Computed values

Calculations on kesterite BeCu2Se4Sn with DFT-r2SCAN yield a calculated band gap of 0.48 eV.
With DFT-r2SCAN, we obtain for H4MgSr in Cmc21, no. 36 a calculated band gap of 3.20 eV.
Calculations on Li3BP2O8 in P-1 with DFT-r2SCAN yield a calculated band gap of 7.09 eV.
Calculations on AsGaGeSe in P3m1, no. 156 with r2SCAN+rVV10 yield a calculated band gap of 0.77 eV.
Calculations on SSb4Sc5 in I4/mmm, no. 139 with DFT-r2SCAN yield a calculated band gap of 0.00 eV.
With r2SCAN+rVV10, we obtain for F5O2Sb3 in P2/c, no. 13 a calculated band gap of 4.09 eV.
With r2SCAN+rVV10, we obtain for SbTe2Tl in R-3m, no. 166 a calculated band gap of 0.20 eV.
Calculations on Ag2CuO4Pt in P2/m, no. 10 with DFT-r2SCAN yield a calculated band gap of 0.80 eV.
Calculations on BiKO2 in C2/c, no. 15 with DFT-r2SCAN yield a calculated band gap of 2.15 eV.
With r2SCAN+rVV10, we obtain for S3SbTl3 in R3m, no. 160 a calculated band gap of 1.59 eV. In the lab, it shows a band gap of 1.78 eV (optical spectroscopy).
Calculations on half-Heusler BiNiY in F-43m, no. 216 with DFT-r2SCAN yield a calculated band gap of 0.31 eV.
Calculations on AuF12Sb2 in P-1, no. 2 with r2SCAN+rVV10 yield a calculated band gap of 1.61 eV.
Calculations on F6GaV in R-3, no. 148 with r2SCAN+U yield a calculated band gap of 1.88 eV.
Calculations on CuHfS4Sc in Imma, no. 74 with DFT-r2SCAN yield a calculated band gap of 0.18 eV.
With r2SCAN+rVV10, we obtain for AgCs2NbS4 in Fddd, no. 70 a calculated band gap of 2.50 eV.
Calculations on CaO6RhSr2 in P21/c, no. 14 with DFT-r2SCAN yield a calculated band gap of 0.51 eV.
With DFT-r2SCAN, we obtain for F6HfSn in Fm-3m, no. 225 a calculated band gap of 4.93 eV.
Calculations on CoF2 in Pa-3 with r2SCAN+U yield a calculated band gap of 3.95 eV.
With DFT-r2SCAN, we obtain for clinopyroxene-type LiO3V a calculated band gap of 3.42 eV. Experiment gives LiO3V (C2/c) a band gap of 3.1 eV (powder, 295 K, diffuse reflectance).
Calculations on AuPSi in R3m, no. 160 with DFT-r2SCAN yield a calculated band gap of 1.08 eV.
With r2SCAN+U, we obtain for BaFe2GdO5 in Pmma, no. 51 a calculated band gap of 1.32 eV.
Calculations on In2MgS4 in Fd-3m, no. 227 with DFT-r2SCAN yield a calculated band gap of 2.20 eV.
With DFT-r2SCAN, we obtain for ilmenite-type ZnSnO3 in R-3 a calculated band gap of 2.20 eV. Measurements on it find a band gap of 3.7 eV (powder, optical absorption).
With DFT-r2SCAN, we obtain for O4Y2 in C2/m, no. 12 a calculated band gap of 4.36 eV.
With DFT-r2SCAN, we obtain for ClLuO4W in P-1, no. 2 a calculated band gap of 3.87 eV.
Calculations on Cs2Ge3O9Sn in P63/m, no. 176 with DFT-r2SCAN yield a calculated band gap of 3.59 eV.
With r2SCAN+rVV10, we obtain for 6R-Se2Ta a calculated band gap of 0.00 eV. When Se2Ta (2H, P63/mmc) is measured, the band gap is 0 eV (a metal, no gap).
Calculations on InPS2Se2 in P1, no. 1 with r2SCAN+rVV10 yield a calculated band gap of 2.22 eV.
Calculations on AgS4ScTi in Imma, no. 74 with DFT-r2SCAN yield a calculated band gap of 0.08 eV.
With r2SCAN+U, we obtain for La2CoFeO6 in R-3 a calculated band gap of 2.07 eV.
With DFT-r2SCAN, we obtain for BaBe2N2 in I4/mcm, no. 140 a calculated band gap of 1.59 eV.
With r2SCAN+rVV10, we obtain for BiTeTh in P4/nmm, no. 129 a calculated band gap of 0.00 eV.